Computed values

formula, symmetry, case, theory, remark, result, experiment
O2Ta(1 1 0) surface, "I4_1/a, tetragonal", 10.2 Å thin film, DFT (PBEsol), -, work function φ 3.74 eV, -
AlSiTe, "R-3m, rhombohedral", "sheet, 1 ML", LDA+SOC, -, electron band mass 0.42 m_0, -
AlSc4Zn3, "R-3m, rhombohedral", -, HSE06 hybrid DFT, -, DOS within ~0.2 eV of EF 0.509 states/eV per atom, -
Cr3Si-type Nb3Si, -, "substitutional tin on the niobium site (Sn_Nb), 1 out of 24", HSE06 hybrid DFT, -, DOS within ~0.4 eV of EF 0.633 states/eV per atom, -
In2S5Zn2, "R3m, rhombohedral", -, HISS, -, theoretical width of the largest electronic gap close to EF 1.230 eV; theoretical energy separation between the highest filled and lowest empty states 1.230 eV, "band gap 2.62 eV (IIIa, 300 K, direct, E perpendicular to c, reflection)"
Zn6S4SeTe, Cm, "neutral Zn vacancy (site 5 of 6), 36-atom cell", DFT (PBEsol), -, theoretical width of the largest electronic gap close to EF 1.445 eV; theoretical energy separation between the highest filled and lowest empty states 0.000 eV, -
Ba2CuPt, "R3m, rhombohedral", -, r2SCAN meta-GGA, -, DOS within ~0.4 eV of EF 0.694 states/eV per atom, -
AgF6RbSi, "P312, trigonal", "neutral native fluorine interstitial (F_i), 27-atom supercell, referenced to the pure elements", SevenNet-0 (machine-learned potential), -, defect formation energy -1.47 eV, -
half-Heusler TiPtGe, F-43m, "Mg substituting for Ge, 1 in 8", optB86b-vdW, "doubtful: the moment doesn't fit the electron count, so bands are partly filled on this k-mesh", net spin magnetic moment per cell 1.794 μB; largest single-site spin moment (m_max) 0.457 μB, -
Ag18Ca9Cd2Ga16, "Cm, monoclinic", middle one of the dopant pairs, DFT (PBEsol), -, DOS within ~0.4 eV of EF 0.480 states/eV per atom, -
AuSn2Zr6, "P31m, trigonal", "neutral antisite gold on the zirconium sublattice (Au_Zr) (13-fold site), 27-atom supercell, referenced to the pure elements", DFT (PBEsol), -, defect formation energy 1.15 eV, -
Sn4Ge5Si7, P3m1, -, TM, -, theoretical energy separation between the highest filled and lowest empty states 0.000 eV, -
Al5CoNi2Ru2, "P4mm, tetragonal", -, MACE-MPA-0 (machine-learned potential), without LO-TO splitting, highest phonon wavenumber at q = 0 (without LO–TO splitting) 360 cm⁻¹, -
GeLiLuNi(1 1 0) surface, "F-43m, cubic", 6.5 Å thin film, DFT (PBEsol), -, surface energy σ 1.13 J m-2, -
C8Hf2Mo3Ta3, "P1, triclinic", "neutral missing tantalum atom (v_Ta) (site 3 of 3), 32 atoms per supercell", HSEsol, "doubtful: the cells may differ in a second way, such as a distortion that only some of them made, so their differences needn't come from the stated change", DOS within ~0.4 eV of EF 0.186 states/eV per atom, -
CsGaHg2Se4, -, "(001) film, ~9 Å thick, indexed on the ordered crystal's axes, outermost Hg replaced by Cu", HSE06 hybrid DFT, "doubtful: a missing or small moment may come from starting with too little spin, or none", largest single-site spin moment (m_max) 0.000 μB, -
CoSi4, "P3_121, trigonal", "substitutional tin on the silicon site (Sn_Si) (site 2 of 3), 1 out of 24", optPBE-vdW, doubtful: it includes the strain energy of another functional's geometry, substitutional energy 0.70 eV, -
CdO6SnW, "P4_2nm, tetragonal", -, HSE06 hybrid DFT, -, E_f -1.71 eV/atom, -
OV(1 0 0) surface, "P4/nmm, tetragonal", 7.0 Å thin film, r2SCAN+D3(BJ), -, work function φ 3.49 eV, -
Hf3MnN, "Cmcm, orthorhombic", -, PET-OMat-S (machine-learned potential), -, frequency of the lowest Γ-point optical mode (negative values denote imaginary frequencies) 84.11 cm⁻¹, -
Pd5ScTe, "P4/mmm, tetragonal", "substitutional bromine on the tellurium site (Br_Te), 1 out of 4", r2SCAN+rVV10+SOC, -, DOS within ~0.4 eV of EF 0.383 states/eV per atom, -
CaGa3Pt4Sr2, "C222, orthorhombic", "substitutional gold on the platinum site (Au_Pt) (site 3 of 3), 1 out of 12", HSE06 hybrid DFT, -, DOS within ~0.4 eV of EF 0.383 states/eV per atom, -
BaIrGa2, P63/mmc, "neutral Ba vacancy, 32-atom cell, from the pure elements", PET-OMAD-S (machine-learned potential), -, defect formation energy 2.56 eV, -
Ir2SnU2, "P4/mbm, tetragonal", "substitutional indium on the tin site (In_Sn), 25% In doping", HSE06 hybrid DFT, -, DOS within ~0.4 eV of EF 0.570 states/eV per atom; spin polarization P close to the Fermi level 24.67 %; largest single-site spin moment (m_max) 1.888 μB, -
Au2BaBi4, "P4_2/mnm, tetragonal", -, DFT (PBEsol), -, bulk modulus K 61 GPa, -
ordered CdSe0.5Te0.5, "Pmc2_1, orthorhombic", "substitutional arsenic on the selenium site (As_Se), 1 out of 8", r2SCAN meta-GGA, doubtful, net spin magnetic moment per cell 0.257 μB; largest single-site spin moment (m_max) 0.067 μB, -
CoHfNiZr(1 1 0) surface, "Amm2, orthorhombic", 7.6 Å thin film, r2SCAN meta-GGA, -, DOS within ~0.2 eV of EF 0.836 states/eV per atom, -
B3Mo, "R-3m, rhombohedral", "substitutional carbon on the boron site (C_B), 1 out of 24", HSE06 hybrid DFT, -, substitutional energy 1.23 eV, -
perovskite CaCsH3, -, -, HSE06 hybrid DFT, -, electron band mass 0.44 m_0, -
Al3Fe5, "Cmmm, orthorhombic", -, r2SCAN meta-GGA, doubtful: it relaxed to a cell whose proportions differ from the given one's by over 8%, average volume per atom 12.6 Å^3/atom, -
Sr2CuWO6, I4/m, "(100) surface, 10.7 Å film", r2SCAN meta-GGA, -, mean nearest-neighbour distance 1.978 angstrom; z_max − z_min of the slab's atomic positions 10.96 angstrom; closest atom–atom distance 1.750 angstrom, -
paramontroseite O2V, -, -, r2SCAN meta-GGA, -, average volume per atom 10.5 Å^3/atom, volume 11.21 Å³/atom (diffraction)